Simulation summary

At the MACE-MPA-0 (machine-learned potential) level, WMnFeGa (space group F-43m) shows a formation energy of -0.08 eV/atom.

At the HSE06@PBE level, double perovskite Ba2CdWO6 shows a computed smallest direct gap of 5.119 eV.

According to DFT-HSE06, In4Al2P3As3 (space group P3m1, trigonal) (lattice fixed to that of In4Ga2P3As3) has a computed smallest direct gap of 1.333 eV.

According to PET-OMat-S (machine-learned potential), Mn2AlAu (space group P4/mmm, tetragonal) has a shear modulus (Hill average) of 58.08 GPa, a Young's modulus (Hill average) of 151.6 GPa, an elastic constant C11 of 180.3 GPa, an elastic constant C12 of 106.8 GPa, an elastic constant C13 of 98.03 GPa and an elastic constant C33 of 204.0 GPa.

According to HSE06+BSE, UO2Cl2 (space group R-3m, rhombohedral) (remark: doubtful) has a binding energy of the lowest direct exciton of 2.358 eV and an energy of the lowest bright exciton of 3.026 eV.

According to OFR2, V5Ge (space group P-62m, hexagonal) (remark: doubtful: it includes the strain energy of another functional's geometry) has a formation energy of 0.01 eV/atom.

According to HSE06+D3, GeS2 (space group P42/nmc, tetragonal) (+2% [001] uniaxial strain) has a computed smallest direct gap of 2.667 eV.

According to DFT-HSE06, Al2Ti2O7 (space group C2/c) (+2.25% uniaxial strain along [001], other dimensions held) has a computed smallest direct gap of 5.370 eV.

At the DFT (LDA) level, HfFeAuSi2 (space group I-4m2, tetragonal) shows a computed band gap of 0.00 eV.

At the EAM (force field) level, Co5Al (space group P-62m) shows a bulk modulus of 183 GPa.

At the vdW-DF-cx level, Ru2AgCu4 (space group R3m, rhombohedral) shows a density of states within about 0.2 eV of the Fermi level of 0.857 states/eV per atom.

At the TASK level, full-Heusler MnCo2Al (-0.75% equibiaxial strain in (001)) shows a density of states within about 0.2 eV of the Fermi level of 0.672 states/eV per atom, a mean Fermi velocity of 3.151 10⁵ m/s, a spin polarisation near the Fermi level of -34.64 % and a largest spin moment on one atom of 3.287 μB.

At the DFT-PBEsol level, Li2BaSiO4 (space group I-42m, tetragonal) (+2% equibiaxial strain in (100)) shows an onset of strong absorption (10 per μm) of 5.882 eV, a reflectance at 589 nm of 8.991 %, a refractive index at 589 nm of 1.857, an extinction coefficient at 589 nm of 0.000, a refractive index at 193 nm of 2.449 and an extinction coefficient at 193 nm of 0.280.

At the MEAM (force field) level, Cr3FeCo4 (space group I4/mmm) (-3% biaxial strain in the (001) plane) shows an energy relative to the unstrained cell of 8.692 meV/atom and a mean in-plane stress, positive in tension of -4.620 GPa.

According to DFT-r2SCAN, AlSiO3 (space group P-31m, trigonal) (+1% equibiaxial strain in (0001)) has a computed band gap of 5.86 eV.

According to PBEsol+SOC, HfFe4Zr (space group F-43m) has a magnetic moment of 1.07 μB/atom.

According to r2SCAN+D3(BJ), Li (space group Fm-3m, cubic) has a density of states within about 0.2 eV of the Fermi level of 0.453 states/eV per atom, a mean Fermi velocity of 8.764 10⁵ m/s, a shear modulus (Hill average) of 5.64 GPa, a Young's modulus (Hill average) of 14.92 GPa, an energy relative to the bcc structure of -3.34 meV/atom and a Poisson's ratio (Hill average) of 0.323. In experiments on Li (Im-3m), the shear modulus is 4 GPa (298 K, Hill average of elastic constants measured by nanoindentation). In experiments on Li (phase not stated), the Young's modulus is 11.5 GPa (83 K, low reliability) and the Poisson's ratio is 0.359 (83 K).

According to HSE06+D3(BJ), HgTe (space group Pnma, orthorhombic) has a volume of 31.1 Å³/atom. When HgTe (F-43m) is measured, the volume is 33.50 Å³/atom (diffraction).

At the PET-MAD-S 1.6 (machine-learned potential) level, AuCu2GaTe4 (space group Pmm2) shows a volume of 27.3 Å³/atom.

At the r2SCAN+D3(BJ) level, Pt3PdSe8 (space group R-3m) (+5.4% shear strain between [11-20] and [0001]) shows a density of states within about 0.4 eV of the Fermi level of 0.135 states/eV per atom, an energy relative to the unstrained cell of 1.589 meV/atom and a shear stress of 0.399 GPa.

According to DFT-PBEsol, Co2AgCu2In (space group P3m1, trigonal) has a magnetic moment of 0.34 μB/atom.

At the DFT-PBEsol level, Au4Sn2BiSb (space group P2) shows a density of states within about 0.4 eV of the Fermi level of 0.464 states/eV per atom and an energy relative to the I4/mmm order of 0.751 meV/atom.

According to PET-OMat-S (machine-learned potential), ordered In0.875Ga0.125P0.25As0.75 (space group Pmm2, orthorhombic) (+1% equibiaxial strain in (001)) has a volume of 28.4 Å³/atom.

At the SG4 level, Cs2SiS3 (space group C2/m) shows a computed smallest direct gap of 3.023 eV.

According to r2SCAN+D3(BJ), C6H14P4O4Te2 (space group P-1, triclinic) has a hole mass (harmonic mean over directions) of 2.128 m_e.

At the DFT-PBEsol level, Y2RuNiGe4 (space group Amm2) shows a lowest optical phonon at the zone centre (negative if imaginary) of 38.54 cm⁻¹.

At the LDA (VWN) level, Ba2WInO6 (space group Fm-3m, cubic) (remark: doubtful: the average over energy may be far from the value at the Fermi level itself, and can even change the other way) shows a density of states within about 0.2 eV of the Fermi level of 0.768 states/eV per atom.

According to DFT-PBEsol, MgCd2SnO4 (space group Imm2) (at 20 GPa) has a density of states within about 0.2 eV of the Fermi level of 0.154 states/eV per atom.

According to DFT-PBEsol, Sc4P2SbAsO16 (space group Immm) has a median energy of the optical transitions of 8.284 eV.

According to rVV10, RhCo6Pt (space group P-6m2, hexagonal) (remark: doubtful: it includes the strain energy of another functional's geometry) has a formation energy of -0.01 eV/atom.

At the DFT-r2SCAN level, GaCoF6 (space group R-3) (-0.75% uniaxial strain along [0001]) shows a mean transverse strain of 0.376 %.

At the DFT-PBEsol level, WTi3O8 (space group Immm, orthorhombic) (-2.4% equibiaxial strain in (001)) (remark: doubtful: the average over energy may be far from the value at the Fermi level itself, and can even change the other way) shows a density of states within about 0.4 eV of the Fermi level of 0.478 states/eV per atom.